formula	symmetry	case	functional	remark	result	experiment
rhombohedral Pb₅C₃Ge₂	R3m	at a pressure of 2 GPa	PBE	-	mean atomic volume 23.0 A^3/atom	-
monoclinic In₂Ga₄P₅As	Cm	-3.6% axial strain along [100] at fixed cross-section	PBEsol	-	calculated band gap 0.75 eV	-
cubic RuCoGa₂	Fm3̄m	-	PET-OMAD-S (machine-learned potential)	-	longitudinal acoustic velocity (polycrystalline average) 5.580 km/s; speed of sound (shear waves, polycrystal) 2.911 km/s; Debye temperature derived from elastic moduli 418.4 K	-
M'-type DyTaO₄	-	uniaxial [010] strain of -1%	r2SCANh	not the ground state	calculated band gap 3.96 eV	-
Ta2RuFe	P4/mmm	-	PBEsol	-	density 14.57 g/cm3; average distance from each atom to its closest neighbor 2.658 Å; unit cell dimension a 3.070 Å; c-axis lattice parameter 6.275 Å; average of the 14 shortest interatomic distances from the Ta site 2.856 Å	-
1T'-TaTe₂	C2/m	uniaxial [100] strain of -2%	PBE+D3(BJ)	-	maximum distance from Ta to its first-shell neighbors 2.891 Å; mean transverse normal strain 0.462 %	-
monoclinic Li₅SbO₅	C2/m	uniaxial [001] strain of -1.5%	PBEsol	-	mean atomic volume 9.6 A^3/atom	unstrained Li5SbO5 (C2/m): volume = 9.64 Å³/atom (diffraction)
monoclinic Hf₆ZrN₇	C2/m	(001) biaxial strain, ε = +2.4%	PBE	-	mean atomic volume 12.1 A^3/atom	-
monoclinic ordered As₂Se₀.₅S₀.₅	Pc	-	rev-vdW-DF2	-	ΔHf 0.04 eV per atom	-
trigonal Li₂FeP₂S₆	P312	-	PBE	-	magnetic moment 0.36 μ_B/atom	-
trigonal ordered CuIn₀.₅Ga₀.₅O₂	P3̄m1	(101̄0) biaxial strain, ε = +0.8%	PBEsol	doubtful: it includes the strain energy of another functional's geometry	strain-induced change in total energy 4.409 meV/atom	-
NaBaGaF6	P312	-	PBE	-	electron band mass 0.58 mₑ	-
hexagonal WNbSb₂	P6̄m2	-	MACE-MPA-0 (machine-learned potential)	doubtful: it relaxed to a cell whose proportions differ from the given one's by over 8%	ΔHf 0.25 eV per atom	-
ZrTiN2Cl2	Pmm2	-	WC	doubtful	electron band mass 0.46 mₑ	-
trigonal ordered Hf₀.₅Ti₀.₅S₂	P3m1	-	LDA (VWN)	-	electron band mass 0.98 mₑ	-
tetragonal Ca₂MnNiO₆	P4/mmm	-	PET-OMat-S (machine-learned potential)	-	bulk modulus B0 118 GPa	-
orthorhombic FeNiB₂	Amm2	(001) biaxial strain, ε = +0.5%	PBEsol	-	density of electronic states g(E) within roughly 0.2 eV on either side of the Fermi level 0.459 states/eV per atom; average vF 2.989 10⁵ m/s; spin polarization P close to the Fermi level 5.90 %; maximum local spin moment 0.958 μB; strain-induced change in total energy 0.604 meV/atom; mean biaxial stress (tension positive) 2.514 GPa	-
monoclinic CrMnFe₂O₆	P2₁/m	-	PBE+U	-	ΔHf -1.76 eV per atom	-
rock-salt VN	-	-	r2SCAN	-	density 6.234 g/cm3; average distance from each atom to its closest neighbor 2.053 Å; unit cell dimension a 4.106 Å; average of the 6 shortest interatomic distances from the N site 2.053 Å	density = 6.13 g/cm³ (298 K), a = 4.136 Å (293 K)
trigonal NbZr₂O₆	P3̄m1	-	PBE	doubtful: the average over energy may be far from the value at the Fermi level itself, and can even change the other way	density of electronic states g(E) within roughly 0.2 eV on either side of the Fermi level 0.669 states/eV per atom	-
Ca2LaFeO6	R-3	-	PW91+U	-	maximum local spin moment 2.938 μB	-
monoclinic InGaS₃	C2/m	(001) biaxial strain, ε = +1%	HSE06@PBE	-	calculated minimum direct band gap 1.674 eV	unstrained InGaS3 (P61): band gap = 2.73 eV (imaging spectroscopic ellipsometry)
Ru7Ni	P4/mmm	-	LDA	-	unit cell dimension a 4.388 Å; c-axis lattice parameter 5.461 Å; density 12.10 g/cm3; average distance from each atom to its closest neighbor 2.561 Å	-
rhombohedral NaCrTe₂	R3̄m	-	r2SCAN	doubtful: it includes the strain energy of another functional's geometry	ΔHf -0.75 eV per atom	-